Simulation summary

MnVSe₃ in No. 11 by DFT-r2SCAN → calculated energy band gap 0.00 eV
Na₂BiF₆ in No. 136 by DFT-r2SCAN → calculated energy band gap 0.54 eV
CoSb₃ (cobalt triantimonide) in No. 204, using the r²SCAN-relaxed structure by G0W0 from r2SCAN, plus r2SCAN's shift by spin-orbit coupling → calculated energy band gap 0.59 eV [experiment: band gap 0.23 eV (skutterudite)]
YCuOSe in No. 129 by GW (G0W0 from r2SCAN) → calculated energy band gap 2.58 eV [experiment: optical gap 2.58 eV (polycrystal, bulk)]
Fr₂AlF₆ in No. 225 by DFT-r2SCAN → calculated energy band gap 0.13 eV
KSr₃PtO₆ in No. 167 by DFT-HSE06 → calculated energy band gap 0.60 eV
Li3ScTi2S6 in P-1 by DFT-HSE06 → calculated energy band gap 1.35 eV
CuIn₂AsS₂ in No. 119 by GW (G0W0 from HSE06) → calculated energy band gap 0.77 eV
Cu₂SiSe₃ in No. 9 by GW (G0W0 from r2SCAN) → calculated energy band gap 1.36 eV
NaCu₃F₈ in No. 12 by DFT-HSE06 → calculated energy band gap 1.92 eV
Tl₂Cu₂SnS₄ in No. 72, using the r²SCAN-relaxed structure by G0W0 from r2SCAN, plus r2SCAN's shift by spin-orbit coupling → calculated energy band gap 1.09 eV [experiment: band gap 1.4 eV (powder)]
CdZn3O4 in Pmn21 by GW (G0W0 from r2SCAN) → calculated energy band gap 2.36 eV [experiment: CdZn3O4 (alloy, P63mc): band gap 2.46 eV (film, near-band-edge luminescence)]
Ag₂FeO₄ in No. 70 by DFT-HSE06 → calculated energy band gap 0.41 eV
Ag₂MoI₄O₁₄ in No. 15, using the r²SCAN-relaxed structure by G0W0 from r2SCAN → calculated energy band gap 3.98 eV
Cu₃AsS₄ in No. 31 by GW (G0W0 from HSE06) → calculated energy band gap 1.15 eV [experiment: band gap 1.24 eV]
DyNiSb in No. 216, using the r²SCAN-relaxed structure by G0W0 from HSE06 (remark: 4f levels left out) → calculated energy band gap 0.67 eV [experiment: band gap 0.13 eV (quoted experiment)]
ordered PbZr₀.₇₅Ti₀.₂₅O₃ in No. 107 by GW (G0W0 from r2SCAN) → calculated energy band gap 3.61 eV
marshite (copper monoiodide), after r2SCAN+rVV10 structural relaxation by G0W0 from r2SCAN, plus r2SCAN's shift by spin-orbit coupling → calculated energy band gap 2.82 eV [experiment: band gap 2.95 eV (sphalerite, 298 K, direct)]
Ba₄AsSe₂ in No. 63 by DFT-HSE06 → calculated energy band gap 0.24 eV
CdIn₄Sb₄Se in No. 160 by GW (G0W0 from HSE06) → calculated energy band gap 0.35 eV
LiInRh4O8 in F-43m by GW (G0W0 from r2SCAN) → calculated energy band gap 1.94 eV
chalcostibite CuSbS2 in Pnma, on the r2SCAN+rVV10 structure by G0W0 from r2SCAN, plus r2SCAN's shift by spin-orbit coupling → calculated energy band gap 1.58 eV [experiment: band gap 1.5 eV (direct, p-type)]
Li₈CeO₆ in No. 148 by GW (G0W0 from r2SCAN) → calculated energy band gap 5.34 eV
AgCuIn2S4 in I-42m by GW (G0W0 from r2SCAN) → calculated energy band gap 0.93 eV
Cu2ZnSiTeSe3 in Cm by GW (G0W0 from r2SCAN) → calculated energy band gap 1.41 eV
CuInSeS in No. 9 by GW (G0W0 from HSE06) → calculated energy band gap 1.26 eV [experiment: CuInSeS (alloy, I-42d): band gap 1.2 eV]
CuMg₃₀SnO₃₂ in No. 123 by DFT-r2SCAN → calculated energy band gap 0.20 eV
TlCr2SnO8 in C2/m by DFT-HSE06 → calculated energy band gap 0.25 eV
KAgCrBr6 in P312 by DFT-HSE06 → calculated energy band gap 0.23 eV
Cu₂HgSiTe₃S in No. 8 by GW (G0W0 from HSE06) → calculated energy band gap 1.03 eV
Cd0.25Zn0.75SnAs2 in I-42d, random alloy by DFT-HSE06 → calculated energy band gap 0.62 eV
CuP2 in P21/c, on the r2SCAN structure by G0W0 from r2SCAN, plus r2SCAN's shift by spin-orbit coupling → calculated energy band gap 1.44 eV [experiment: band gap 1.55 eV (optical absorption edge at room temperature)]